Simulation summary

## Na2ZnCoO4 (P2/c), element: O, face: (1 2 1)
DFT (r2SCAN) results
surface oxygen vacancy formation energy: 1.49 eV

## orthorhombic RbZrTi<sub>4</sub>NbSi<sub>10</sub>As<sub>2</sub> (Imm2, #44), anion: As
DFT (r2SCAN) results
ΔE<sub>rxn</sub> for hydrolytic decomposition yielding AsH<sub>3</sub>: -1.33 eV per H₂O

## ReRh (Pnma)
DFT (r2SCAN) results
average energy of a set of vacancies: 2.87 eV

## 2H delafossite copper aluminum oxide
r²SCAN+U results
E<sub>form</sub>: -2.38 eV per atom

## orthorhombic Fe-Pd compound Fe<sub>5</sub>Pd (Cmmm, #65)
DFT (r2SCAN) results
calculated energy gap: 0.00 eV

## tetragonal MoGeSi (P4/nmm, #129), H in an interstitial position
DFT (r2SCAN) results
binding energy (BE) of one additional H atom: -1.08 eV
effective volume of one added hydrogen atom: 3.0 Å^3
change in the cell's net magnetic moment due to a single hydrogen interstitial: 0.00 μB

## rhombohedral SrO (strontium oxide) (R3m, #160)
DFT (r2SCAN) results
E<sub>form</sub>: -2.95 eV per atom
experiment: SrO (Fm-3m): formation enthalpy -592 kJ/mol, or -3.068 eV/atom (298 K, Kubaschewski thermochemical tables)

## triclinic TlPbHgIn<sub>5</sub>(OH)<sub>16</sub>F<sub>8</sub> (P-1, #2)
HSE06+D3 results
volume: 10.6 Å^3/atom

## orthorhombic Pb<sub>2</sub>RuIrO<sub>7</sub> (lead ruthenium iridium oxide) (Imma, #74), neutral missing O atom, μ_O at the O-rich limit
DFT (r2SCAN) results
energy of formation: -0.52 eV

## monoclinic Rb<sub>2</sub>HfTe<sub>3</sub> (rubidium hafnium telluride) (P2<sub>1</sub>/c, #14)
r²SCANh results
volume: 39.4 Å^3/atom

## Rb2BiInS4 (P2/c)
r²SCAN+rVV10 results
bulk modulus: 47 GPa

## tetragonal ZnIn<sub>2</sub>S<sub>4</sub> (zinc indium sulfide) (P4<sub>1</sub>22, #91)
hybrid DFT (HSE06) results
calculated energy gap: 1.83 eV
experiment: ZnIn2S4 (phase not stated): band gap 2.3 eV

## trigonal Re-Zn compound ReZn (P-3m1, #164)
a learned potential, on a structure that the potential relaxed and DFT didn't results
MLIP-relaxed volume (no DFT relaxation): 14.51 Å^3/atom
ΔE<sub>f</sub> with both energy and relaxation from an ML potential instead of DFT: 0.005 eV per atom
machine-learned force field energy above the hull of competing phases (MLFF-optimised geometry, not optimised by DFT): 41 meV per atom

## orthorhombic CdInBr<sub>3</sub> (cadmium indium bromide) (Pnma, #62)
r²SCAN+rVV10 results
calculated energy gap: 2.27 eV

## rhombohedral Sc<sub>4</sub>O<sub>4</sub>(OH)<sub>2</sub>Se (R-3m, #166)
vdW-DF-cx results
E<sub>form</sub>: -2.80 eV per atom

## trigonal Ti<sub>24</sub>Ge<sub>5</sub>N<sub>21</sub> (P-3m1, #164)
DFT (r2SCAN) results
surface energy weighted by Wulff facet area fractions: 0.95 J m⁻²
percentage of total facet area from the dominant form in the equilibrium morphology: 73 %
particle flatness (Wulff model): 4.91
particle elongation (Gibbs–Wulff construction): 1
ECS sphericity: 0.60
formation energy of a 5-nanometer particle: -1.563 eV per atom